TiS2 (P-3m1) by PBE+D3(BJ) → density of states within about 0.2 eV of the Fermi energy 0.181 states/eV per atom, mean carrier speed at the Fermi energy 3.364 10⁵ m/s
alpha-pentatantalum trisilicide, biaxially strained by -1% in the (110) plane by PET-OMAD-S (machine-learned potential) → strain energy 4.066 meV per atom, mean in-plane stress (negative in compression) -4.242 GPa
naquite (iron monosilicide) by WC → calculated band gap 0.15 eV; vs measured: band gap 0.07 eV (cubic B20, single crystal, infrared reflectivity)
B32 lithium aluminide, under an applied pressure of 2.5 GPa by r²SCAN → unit-cell edge length a 6.238 Å, density ρ 1.856 g cm⁻³, mean nearest-neighbour distance 2.701 Å, shortest center-to-vertex distance in the Al coordination polyhedron 2.701 Å, largest Al–ligand distance in the first coordination shell 2.701 Å, volume strain εV -4.222 %; vs measured: LiAl (δ, cubic, Fd-3m) at ambient pressure: density 1.725 g/cm³; LiAl (NaTl type, Fd-3m) at ambient pressure: a = 6.367 Å (300 K)
NiPd (P-6m2) by GGA-PBE → density of states within about 0.2 eV of the Fermi energy 2.019 states/eV per atom, mean carrier speed at the Fermi energy 1.964 10⁵ m/s, spin polarization near the Fermi level -83.48 %, maximum local spin moment 0.891 μ_B
MoNbS4 (P-6m2) by LDA → density of states within about 0.2 eV of the Fermi energy 0.434 states/eV per atom
LaY (R3m), biaxially strained by -0.5% in the (0001) plane by GGA-PBEsol → density of states within about 0.2 eV of the Fermi energy 1.441 states/eV per atom, strain energy 0.473 meV per atom, mean in-plane stress (negative in compression) -0.437 GPa
ScHfIr4 (F-43m) by GGA-PBEsol → density ρ 16.81 g cm⁻³, mean nearest-neighbour distance 2.733 Å, unit-cell edge length a 7.319 Å, average nearest-neighbor distance at the 6-coordinate Ir site 2.588 Å
AlCu2O4Sc (P-3m1) by HSE → calculated Eg (direct) 3.653 eV
W3MoO12 (Amm2) by GGA-PBEsol → volume 13.9 Å3/atom
Al4Cr3C6 (R-3m), on the lattice of Al4Ta3C6 by GGA-PBE → mean nearest-neighbour distance 2.069 Å, average nearest-neighbor distance at the 6-coordinate Cr site 2.224 Å
AlBNP (P3m1), biaxially strained by +1% in the (0001) plane by LDA → lowest optical phonon frequency at Γ (imaginary shown as negative) 183.3 cm^-1
CdZnTe2 (P3m1), -2% uniaxial strain along [11-20] by bond-order (force field) (remark: without LO-TO splitting) → top zone-centre optical mode 228 cm^-1
anti-Ruddlesden–Popper As2Ba4O (I4/mmm) by GGA-PBEsol → volume 32.5 Å3/atom
face-centered cubic rhodium by LDA → volume 13.2 Å3/atom; vs measured: volume 13.75 Å³/atom (diffraction)
IrRu (Cmmm) by LAK → density of states within about 0.2 eV of the Fermi energy 0.842 states/eV per atom, mean carrier speed at the Fermi energy 7.421 10⁵ m/s, spin polarization near the Fermi level -7.77 %, maximum local spin moment 1.116 μ_B
GaN6Sc5 (P-3m1) by GGA-PBEsol → volume 10.8 Å3/atom
Co7Mo3Nb2Ti (R3m) by GGA-PBEsol → E_f -0.17 eV per atom
F3MoN3Te (Cm) by GGA-PBEsol → density ρ 3.217 g cm⁻³, mean nearest-neighbour distance 1.670 Å, lattice angle β of the conventional cell 110.6 deg
NiSeTe (P3m1), uniaxially strained by +1% along [0001] by PET-OMat-S (machine-learned potential) → volume 20.5 Å3/atom
SnMoTe4 (P2/m) by rev-vdW-DF2 → average nearest-neighbor distance at the 3-coordinate Te site 2.889 Å
MoNb (Cmmm), biaxially strained by -1.5% in the (100) plane by r²SCAN (remark: doubtful: differences from other cells or methods may come from unequal k-meshes, smearings or other settings) → lowest optical phonon frequency at Γ (imaginary shown as negative) 197.4 cm^-1
LiZn2 (P6/mmm) by PBE+D3(BJ) → lowest optical phonon frequency at Γ (imaginary shown as negative) -53.74 cm^-1
W2Se3S (Cm), -1.5% biaxial strain in the (100) plane by r2SCAN+rVV10 → calculated Eg (direct) 1.488 eV
ordered Ge1.5Si1.5N4 (Imm2), biaxially strained by +0.75% in the (100) plane by r²SCAN → unit-cell edge length a 5.616 Å, lattice constant b 5.696 Å, c lattice constant 8.040 Å, density ρ 5.348 g cm⁻³, mean nearest-neighbour distance 1.862 Å, shortest center-to-vertex distance in the Si coordination polyhedron 1.792 Å
ordered Sc0.5Ga0.5N (P4/mmm), under an applied pressure of 6 GPa by SevenNet-0 (machine-learned potential) → lowest optical phonon frequency at Γ (imaginary shown as negative) 147.6 cm^-1
GaIn5N6 (P3m1) by LDA (remark: doubtful: the gap is so narrow that the bands may be crossed or inverted) → calculated Eg (direct) 0.045 eV
Pt10AuAlP2 (Pmmm), +2.25% biaxial strain in the (001) plane by AM05 (remark: doubtful) → density of states within about 0.4 eV of the Fermi energy 0.435 states/eV per atom
AlB2N3 (Amm2) by r²SCAN → calculated Eg (direct) 3.531 eV
NiPtSi2 (Pmn2_1) by GGA-PBEsol → largest Si–ligand distance in the first coordination shell 2.734 Å
CrF6KNa2 (Fm-3m) by MS2 → maximum local spin moment 2.717 μ_B
HfPtSe4 (P2/m), under an applied pressure of 6 GPa by PBE+D3(BJ) → volume 20.0 Å3/atom